DFT results

Task: estimate the r2SCAN result for orthorhombic LaCrOS$_{2}$ in Pnma.
Answer: magnetic moment 0.60 μ_B/atom

Task: estimate the r2SCAN result for orthorhombic Mg$_{5}$Rh$_{6}$Ge in Immm.
Answer: zz component of the Ge electric-field-gradient tensor in its principal axis system 1.46 ×10²¹ V/m², asymmetry parameter η of the Ge EFG tensor 0.95, size of the Ge NMR quadrupolar coupling C$_{Q}$ 6.90 MHz and highest ν$_{NQR}$(Ge) 1.06 MHz

Task: estimate the r2SCAN result for orthorhombic La$_{4}$Ga$_{6}$O$_{15}$ in Ima2.
Answer: m$_{e}$* along a 0.38 m_e, m$_{e}$* along b 0.40 m_e and m$_{e}$* along c 0.43 m_e

Q: What does r2SCAN give for monoclinic Ni$_{5}$Rh$_{5}$Ir$_{2}$ in C2/m?
A: The ρλ along the worst axis is 11.1 ×10⁻¹⁶ Ω m² and the spin polarisation of the current is -30 %.

Task: estimate the r2SCAN+U result for orthorhombic FePO$_{4}$ in Pbca.
Answer: E$_{hull}$ 30 meV atom⁻¹ and crystal density 2.63 g/cm³
In experiments on it, the density is 2.663 g/cm³ (ζ, crystal structure).

Q: What does r2SCAN give for cubic Ti$_{3}$BiH in Pm$\bar{3}$m?
A: The L* value is 78, the CIELAB red-green coordinate a* is -3, the CIELAB b* is 6 and the C* is 7.

Task: estimate the r2SCAN result for Sr(OH)I in C2/m.
Answer: electron density-of-states effective mass 0.33 m_e, CB effective density of states at 300 K 4.8e+18 per cm³, splitting between the lowest and second-lowest conduction bands 1.43 eV, effective mass of a hole (m*$_{h}$) 1.4 m_e, hole density-of-states effective mass 3.8 m_e and VB effective density of states at 300 K 1.8e+20 per cm³

Q: What does r2SCAN give for tetragonal TiZnBi in I4/mmm?
A: The d(log moment)/d(log volume) is 6.42 and the B is 69.7 GPa.

Q: What does r2SCAN give for Zr2MoO4(PO4)2 in Pbcn?
A: The per-atom electron population of the occupied O(2p) states is 4.9 and the O 2p-band center vs. VBM (occupied states) is -2.46 eV.

Task: estimate the r2SCAN result for monoclinic Au$_{3}$Zn$_{7}$ in C2/m.
Answer: average Bader charge of Au -0.83 e and average Bader charge of Zn 0.35 e

Q: What does r2SCAN give for monoclinic Li$_{3}$AgPu$_{2}$Se$_{6}$ in C2/m?
A: The effective mass of holes in the b direction is 1.1 m_e, the hole band mass in a direction inclined at 12° to [100] is 1.4 m_e and the hole effective mass at 12° from the c* axis is 8.4 m_e.

Task: estimate the r2SCAN result for monoclinic CrP$_{2}$O$_{8}$ in C2/c.
Answer: m$_{e}$* along b 2.1 m_e, electron effective mass along a direction 8° from [100] 5.4 m_e and electron effective mass along a direction 8° from the reciprocal axis c* 23 m_e

Q: What does r2SCAN give for full-Heusler Co$_{2}$FeSn?
A: The magnetic moment is 1.50 μ_B/atom.
In experiments on Co2FeSn (Fm-3m), the saturation moment per atom is 1.295 μB (film, 5 K, magnetometry).

Task: estimate the HSE06 result for Li3VF6 in C2/c.
Answer: size of the largest magnetic moment inside any vanadium atomic sphere 1.53 μB

Q: What does HSE06 give for Pt2AuTe3 in P-3m1?
A: The calculated band gap with SOC is 0.00 eV.

Q: What does r2SCAN give for orthorhombic PtGe?
A: The N(E$_{F}$) is 0.24 per eV per atom.

Q: What does r2SCAN give for monoclinic Y$_{4}$RuIr in C2/c?
A: The nearest-neighbour Y–Ru distance is 2.81 Å and the nearest-neighbour Y–Ir distance is 2.83 Å.

Q: What does r2SCAN give for In5Te in Cmmm?
A: The E$_{form}$ is -0.02 eV/atom.

Task: estimate the r2SCAN result for hexagonal DyAgGe in P$\bar{6}$2m.
Answer: shear modulus 57.3 GPa, Young's modulus (Y) 143 GPa, Poisson's ratio σ 0.24, crystal density 9.27 g/cm³, B 92.9 GPa and Ranganathan–Ostoja-Starzewski anisotropy index 0.09

Q: What does r2SCAN give for RaAg4S3 in Cmcm?
A: The avg. Bader vol. (Ag) is 18.9 Å3, the avg. Bader vol. (Ra) is 30.6 Å3 and the avg. Bader vol. (S) is 25.2 Å3.

Task: estimate the r2SCAN+U+rVV10 result for ungemachite (K$_{3}$Na$_{8}$Fe(NO$_{3}$)$_{2}$(SO$_{4}$)$_{6}$·6H$_{2}$O).
Answer: elastic stiffness constant C$_{11}$ 55.8 GPa, elastic stiffness constant C$_{12}$ 21.3 GPa, elastic stiffness constant C$_{13}$ 24.1 GPa, elastic stiffness constant C$_{33}$ 59.5 GPa, elastic stiffness constant C$_{44}$ 16.4 GPa and elastic stiffness constant C$_{14}$ 4.2 GPa

Q: What does r2SCAN+rVV10 give for trigonal Bi$_{2}$In$_{2}$Te$_{5}$ in P$\bar{3}$m1?
A: The absorption cross section per unit volume of a small sphere in water from 400 to 700 nm is 10 μm²/μm³ and the absorption cross section per unit volume of a small sphere in water from 700 to 1350 nm is 3.4 μm²/μm³.

Q: What does r2SCAN give for orthorhombic CaNi$_{5}$In$_{7}$ in Imm2?
A: The E$_{form}$ is -0.20 eV/atom.

Q: What does HSE06 give for PbN₂Cl₂ in C2/m?
A: The calculated band-gap energy is 3.99 eV.